crystal & space group & case & measured & functional & result \\
\hline
Ta5Si3 & Fmmm & Sb substituting for Si (10-fold site), 1 in 12 & - & PBEsol & lattice constant a 9.250 Å; lattice constant b 9.258 Å; lattice constant c 11.85 Å; mean distance from the doped site to its 10 nearest neighbours 2.844 Å; change in volume per atom 1.553 % \\
InAl$_{2}$P$_{2}$As & Imm2, orthorhombic & - & - & PBEsol & lattice constant a 3.997 Å; lattice constant b 12.04 Å; lattice constant c 5.668 Å \\
CaF2 & Fm-3m & - & a = 5.46 Å (host lattice for dilute Eu2+ doping) & PBE & lattice constant a 5.515 Å \\
CdZnO2 & P3m1 & Cu substituting for Zn, under -2.4% of biaxial strain in the (0001) plane (on the ordered crystal's own axes), 1 in 9 & - & PBEsol & lattice constant a 3.292 Å; lattice constant c 5.756 Å; mean distance from the doped site to its 4 nearest neighbours 1.977 Å; change in volume per atom -0.053 % \\
MgMnO$_{2}$ & C2/m, monoclinic & substitutional Fe impurity at the Mn site (FeMn), 1 of 8 replaced & - & r²SCAN & lattice constant a 5.218 Å; lattice constant b 3.044 Å; lattice constant c 5.304 Å; mean distance from the doped site to its 6 nearest neighbours 2.181 Å; change in volume per atom -0.498 % \\
Pb2SSe & P4/nmm & Sb substituting for S, 1 in 8 & - & r²SCAN & lattice constant a 4.306 Å; lattice constant c 12.23 Å; mean distance from the doped site to its 6 nearest neighbours 3.103 Å; change in volume per atom 0.909 % \\
SnGe$_{2}$SeTe$_{2}$ & P3m1, trigonal & substitutional Sb impurity at the Se site (SbSe), 1 of 4 replaced & - & PBEsol & lattice constant a 4.166 Å; lattice constant c 10.50 Å; mean distance from the doped site to its 6 nearest neighbours 2.936 Å; change in volume per atom -0.115 % \\
SbAsF$_{6}$ & Pm, monoclinic & substitutional Si impurity at the As site (SiAs), 1 of 4 replaced & - & PBE+D3(BJ) & lattice constant a 4.435 Å; lattice constant b 7.242 Å; lattice constant c 4.483 Å; mean distance from the doped site to its 3 nearest neighbours 1.633 Å; change in volume per atom 0.242 % \\
ordered InSe$_{0.5}$S$_{0.5}$ & P3m1, trigonal & - & - & PBE+D3(BJ) & lattice constant a 3.959 Å; lattice constant c 16.32 Å; density 5.106 g/cm³; mean distance to the nearest neighbour 2.598 Å; mean spacing of the layers 8.162 Å \\
SnGe & R-3m & P substituting for Ge, 25% P & - & PBEsol & lattice constant a 4.382 Å; lattice constant c 20.42 Å; mean distance from the doped site to its 4 nearest neighbours 2.542 Å; change in volume per atom -0.964 % \\
orthorhombic InS & Pnnm, orthorhombic & substitutional Cd impurity at the In site (CdIn), 25% Cd doping & - & PBEsol & lattice constant a 3.907 Å; lattice constant b 11.27 Å; lattice constant c 3.866 Å; mean distance from the doped site to its 4 nearest neighbours 2.700 Å; change in volume per atom -7.862 % \\
Cu$_{2}$BiSb & P-6m2, hexagonal & substitutional Cd impurity at the Bi site (CdBi), doped with 25% cadmium and biaxially strained by -2% in the (0001) plane & - & PBE & lattice constant a 4.224 Å; lattice constant c 5.217 Å; mean distance from the doped site to its 6 nearest neighbours 2.754 Å; change in volume per atom -1.874 % \\
As$_{2}$Sb$_{2}$Se$_{2}$STe$_{3}$ & P-1, triclinic & - & - & PBE+D3(BJ) & lattice constant a 4.013 Å; lattice constant b 6.979 Å; lattice constant c 9.736 Å; density 6.056 g/cm³; mean distance to the nearest neighbour 2.741 Å; mean distance from S to its 3 nearest neighbours 2.827 Å \\
rock-salt ZrN & Fm-3m, cubic & substitutional F impurity at the N site (FN), 1 of 16 replaced & - & PBEsol & lattice constant a 4.572 Å; mean distance from the doped site to its 6 nearest neighbours 2.462 Å; change in volume per atom 1.168 % \\
WAs$_{2}$ & C2/m, monoclinic & - & a = 9.079, b = 3.318, c = 7.692 Å (on the paper's own axes) & PBE & lattice constant a 9.166 Å; lattice constant b 3.350 Å; lattice constant c 7.743 Å; density 10.68 g/cm³; mean distance to the nearest neighbour 2.568 Å; β of the conventional cell 119.2 ° \\
ordered HgSe$_{0.4}$Te$_{0.6}$ & Imm2, orthorhombic & substitutional Al impurity at the Hg site (AlHg) (site 3 of 3), 20% Al doping & - & PBE & lattice constant a 4.588 Å; lattice constant b 22.61 Å; lattice constant c 6.521 Å; mean distance from the doped site to its 4 nearest neighbours 2.596 Å; change in volume per atom -1.138 % \\
Ga5Al2P2As5 & Cm & - & - & PBE & lattice constant a 6.950 Å; lattice constant b 4.012 Å; lattice constant c 23.05 Å \\
Hf2ZrCN2 & P3m1 & Ti substituting for Hf (next to 3 C and 3 N), 1 in 8 & - & r²SCAN & lattice constant a 3.235 Å; lattice constant c 7.914 Å; mean distance from the doped site to its 6 nearest neighbours 2.272 Å; change in volume per atom -1.233 % \\
ordered Sc$_{0.8}$In$_{0.2}$N & R-3m, rhombohedral & substitutional Ca impurity at the Sc site (CaSc) (site 2 of 2), 25% Ca doping & - & LDA & lattice constant a 3.208 Å; lattice constant c 39.61 Å; mean distance from the doped site to its 6 nearest neighbours 2.413 Å; change in volume per atom 5.170 % \\
body-centered cubic Nb & - & substitutional Zr dopant (ZrNb), 1 of 32 replaced & - & PBE & lattice constant a 3.315 Å; mean distance from the doped site to its 8 nearest neighbours 2.925 Å; change in volume per atom 0.711 % \\
K$_{2}$MgH$_{4}$ & I4/mmm, tetragonal & ε$_{biaxial}$ = +3.6%, strain plane (001) & unstrained K2MgH4 (I4/mmm): a = 4.036, c = 13.592 Å (diffraction) & PBEsol & lattice constant a 4.135 Å; lattice constant c 13.17 Å \\
In$_{2}$GaAlSb$_{4}$ & I-42m, tetragonal & - & - & r²SCAN & lattice constant a 6.346 Å; lattice constant c 12.75 Å; density 5.260 g/cm³; mean distance to the nearest neighbour 2.719 Å; mean distance from In to its 4 nearest neighbours 2.816 Å \\
rutile MnF$_{2}$ & - & substitutional Fe impurity at the Mn site (FeMn), 1 of 8 replaced & - & r²SCAN & lattice constant a 4.844 Å; lattice constant c 3.296 Å; mean distance from the doped site to its 6 nearest neighbours 2.083 Å; change in volume per atom -1.022 % \\
In$_{6}$PSb$_{5}$ & P-3m1, trigonal & - & - & r²SCAN & lattice constant a 4.188 Å; lattice constant c 21.30 Å \\